Computed values

Ga2At3 (I41/amd), -0.75% biaxial strain in the (110) plane / LDA / E_strained − E_unstrained: 0.421 meV/atom / average in-plane normal stress (+ tensile, − compressive): -0.265 GPa
Ta2Mo (P-3m1) / HSE06 / D(E) averaged from about 0.2 eV below to about 0.2 eV above EF: 0.812 states/eV per atom / G_VRH: 45.59 GPa / aggregate Young's modulus Y (VRH): 128.3 GPa / single-crystal elastic constant C11: 278.5 GPa / single-crystal elastic constant C12: 189.9 GPa / single-crystal elastic constant C13: 216.9 GPa
scheelite-type LuVO4 (I41/a), -1% biaxial strain in the (110) plane / PBEsol / volume: 11 Å^3/atom; vs experimental value: unstrained LuVO4 (I41/amd): volume 12.80 Å³/atom (298 K, diffraction)
MgZnCdSnSe4 (I-4) / GW (G₀W₀@r2SCAN) / calculated electronic band gap: 1.9 eV